Calculated properties

O3-NaScO₂; HSE03; theoretical band-gap energy: 5.56 eV
HfPtS₂Se₂ in Pm, +4.5% shear deformation between [010] and [100]; HSE06@PBE; theoretical band-gap energy: 0.82 eV
TaNb₂C₃ in C2/m, chemically ordered, Immm; r²SCAN; electronic density of states near the Fermi level (within about 0.4 eV): 0.342 states/eV per atom
MgO in Fm-3m; r²SCAN; average volume per atom: 9.3 Å³/atom; vs measured: volume 9.34 Å³/atom (diffraction)
InB₂N₃ in Cmc2₁; PBE; average volume per atom: 8.6 Å³/atom
WMoSe4 in P-6m2; GW (G0W0 from PBE); theoretical band-gap energy: 1.17 eV; vs measured: Mo0.5W0.5Se2 (monolayer, P63/mmc): optical gap 1.57 eV (monolayer, 300 K, photoluminescence)
cubic perovskite BaTiO₃, +0.5% [110] uniaxial strain; PET-MAD-S 1.6 (machine-learned potential); average volume per atom: 12.8 Å³/atom; vs measured: unstrained BaTiO3 (Pm-3m): volume 12.86 Å³/atom (diffraction)
Pb₂ZrTiO₆ in P4/mmm; PBE (remark: doubtful); conduction-band effective mass: 0.28 m0
RbNaGeAs₂ in Ima2; PBE; formation energy per atom: -0.32 eV/atom
SiGe in R-3m, under biaxial strain of +1% in the (0001) plane; Tersoff (force field); average volume per atom: 21.6 Å³/atom
SnGe₂Si in Cm; PBE; shortest Si nearest-neighbour distance: 2.441 Å; largest Si–ligand distance in the first coordination shell: 2.643 Å
rocksalt AlN, under biaxial strain of -3% in the (001) plane; PBEsol+D3(BJ); average volume per atom: 7.8 Å³/atom; vs measured: unstrained AlN (P63mc): volume 10.43 Å³/atom (diffraction)
Hf₂GeSiO₈ in I-4; PBEsol; minimum optical phonon frequency ω_min at the Γ point (imaginary modes negative): 139.4 cm-1; average electronic part of the relative permittivity: 4.507; n_avg (long-wavelength limit, mean over directions): 2.123; refractive index difference n_e − n_o: -0.040
Sc₃AlN₄ in P4/mmm; r²SCAN; average volume per atom: 10.7 Å³/atom
ScAl3O6 in R3; PBEsol; theoretical lowest direct bandgap: 5.216 eV
NbWV₂O₈ in Cmm2, under biaxial strain of -1.2% in the (100) plane; PBE; magnetic moment: 0.22 μ_B/atom